Computed values

## lithium calcium germanate (Li2CaGeO4) in I-42m, No. 121
r2SCAN results
atomic volume: 10.8 Å^3/atom
expt.: volume 10.89 Å³/atom (diffraction)

## Co2ZrSi2 in I4/mmm
rev-vdW-DF2 results
atomic volume: 13.4 Å^3/atom

## wurtzite gallium nitride, uniaxial [0001] strain of -3%
GW (G₀W₀@PBEsol) results
calculated bandgap energy: 3.22 eV
expt.: unstrained GaN (wurtzite, P63mc): band gap 3.4 eV (at Γ)

## 2H-SiC in P63mc, -0.75% biaxial strain in the (10-10) plane
PBEsol results
remark: without LO-TO splitting
highest Γ-point phonon frequency: 841 cm⁻¹
expt.: unstrained SiC (3C (zinc blende), F-43m): highest zone-centre phonon 797.5 cm⁻¹ (292 K, FTIR reflectance)

## W3Ta2 in R-3m, No. 166
r2SCAN results
density of electronic states g(E) within roughly 0.2 eV on either side of the Fermi level: 0.393 states/eV per atom
directionally averaged bare plasma frequency: 5.874 eV
unscreened plasma energy in the basal plane: 6.098 eV
Drude plasma frequency for light polarized along c: 5.399 eV
direction-averaged ρλ: 11.38 10⁻¹⁶ Ω m²
(ρλ)_ab: 10.66 10⁻¹⁶ Ω m²

## LaCu2 in P6/mmm, No. 191, at 2.5 GPa
PBEsol results
remark: without LO-TO splitting
highest Γ-point phonon frequency: 199 cm⁻¹

## HfWMoC2 in R3m, No. 160
PBEsol results
atomic volume: 12.4 Å^3/atom

## TiMoN in I41md, No. 109
PET-OMat-S (machine-learned potential) results
frequency of the lowest Γ-point optical mode (negative values denote imaginary frequencies): 121.0 cm⁻¹

## WC-type niobium nitride, biaxially strained by -2% in the (11-20) plane
PBEsol results
cell parameter a: 2.901 angstrom
c lattice constant: 2.799 angstrom
volumetric mass density: 8.556 g/cm3
average distance from each atom to its closest neighbor: 2.181 angstrom
minimum first-shell coordination distance d_min of N: 2.181 angstrom
largest N–ligand distance in the first coordination shell: 2.200 angstrom
expt.: unstrained NbN (P-6m2): a = 2.94, c = 2.79 Å (diffraction); unstrained NbN (hexagonal): density 8.4 g/cm³

## half-Heusler HfNiSn in F-43m, +3.6% biaxial strain in the (001) plane
PBEsol results
total energy per atom referenced to zero strain: 39.95 meV atom⁻¹
average in-plane normal stress (+ tensile, − compressive): 9.197 GPa

## Mo in Im-3m, +1.5% shear strain between [110] and [001]
SevenNet-l3i5 (machine-learned potential) results
total energy per atom referenced to zero strain: 0.180 meV atom⁻¹
shear stress σs: 0.246 GPa

## wurtzite magnesium oxide in P63mc, No. 186
LDA results
orientationally averaged effective hole mass (harmonic average): 0.957 m_0

## CaZnC2O6 in R-3, No. 148
PBE results
orientationally averaged effective hole mass (harmonic average): 2.344 m_0

## GaAlPSb in Pmm2, No. 25, uniaxial [010] strain of -1.2%
PBE+D3(BJ) results
atomic volume: 24.1 Å^3/atom

## TiAgAl2 in P4/mmm, No. 123
PET-OMAD-S (machine-learned potential) results
elastic tensor component C44: 70.09 GPa
VRH Poisson's ratio: 0.295
longitudinal acoustic velocity (polycrystalline average): 5.650 km/s
transverse acoustic velocity vT in polycrystalline form: 3.047 km/s
Debye characteristic temperature from elastic data: 404.2 K

## zinc-blende ZnS in F-43m, No. 216, biaxially strained by +1.6% in the (001) plane, cell otherwise fixed
revPBE+D3(BJ) results
calculated bandgap energy: 2.15 eV
expt.: unstrained ZnS (β, F-43m): band gap 3.6 eV (0 K)

## Pb2CdTe3 in P-3m1, No. 164
r2SCAN results
calculated bandgap energy: 0.35 eV

## K4HI3 in Pm-3m
LDA results
G_VRH: 7.68 GPa
E_VRH: 19.82 GPa
maximum zone-centre phonon frequency ω_max of the modelled cell: 225.1 cm⁻¹
VRH Poisson's ratio: 0.290
longitudinal acoustic velocity (polycrystalline average): 2.947 km/s
transverse acoustic velocity vT in polycrystalline form: 1.603 km/s

## IrPd3 in Pm-3m, No. 221
LDA (VWN) results
remark: doubtful: it includes the strain energy of another functional's geometry
ΔH_mix from the Fm-3m end members Pd and Ir: 124.2 meV atom⁻¹

## WTiC2 in P-6m2
r2SCAN results
ΔHf: -0.27 eV/atom

## wurtzite cadmium sulfide in P63mc, No. 186, at 4 GPa
PBEsol results
relative volume change: -5.538 %

## NaZn3 in Pm-3m, No. 221
PBEsol results
atomic volume: 17.0 Å^3/atom

## CsCl-type rubidium bromide, keeping the CsBr lattice
PBE results
calculated minimum vertical band gap: 3.677 eV
expt.: unstrained RbBr (NaCl structure, Fm-3m): band gap 7.2 eV

## ScGaN2 in P3m1, No. 156
PET-OMAD-S (machine-learned potential) results
elastic tensor component C44: 54.94 GPa
VRH Poisson's ratio: 0.329
longitudinal acoustic velocity (polycrystalline average): 7.110 km/s
transverse acoustic velocity vT in polycrystalline form: 3.587 km/s
Debye characteristic temperature from elastic data: 512.3 K